Formula, Space group, System, Functional, Result, experiment
orthorhombic CuOTi3, #63, -, r2SCAN, total magnetic moment per atom 0.00 μB per atom, -
tetragonal Si7Tc4Ti4, #139, (001)-oriented surface, r2SCAN, specific surface energy 2.10 J m-2, -
rhombohedral O3RhSc, #148, "ion: Cu, by: interstitial, directions: 1", "r²SCAN (on a learned potential's structures, which DFT didn't relax again where its forces were small, with any size correction from that potential's own relaxations)", interstitial Cu migration barrier along the lowest-energy path 0.95 eV, -
hexagonal AgC18Si17Ta36, #187, -, r2SCAN, calculated density 12.25 g/cm3; atomization energy per atom 7.57 eV per atom; DOS at E_F 0.293 per eV per atom, -
hexagonal AlFS, #187, -, DD-r²SCANH, excess of the smallest direct bandgap over the fundamental bandgap at the DD-r2SCANH level 0.00 eV, -
BaMgIn, P4/nmm, interstitial H, r2SCAN, binding energy (BE) of one additional H atom 0.27 eV; relaxation volume Ω_rel of an interstitial hydrogen atom 0.2 Å^3; M_tot(host cell + one H atom) − M_tot(host cell) 0.00 μB, -
PbSnO3, Imma, -, HSE06, calculated minimum direct band gap 3.80 eV, "PbSnO3 (Fd-3m): band gap 2.8 eV (powder, UV-vis diffuse reflectance)"
InO4V-III, -, (011)-oriented surface, r²SCAN+rVV10, specific surface energy 0.88 J m-2, -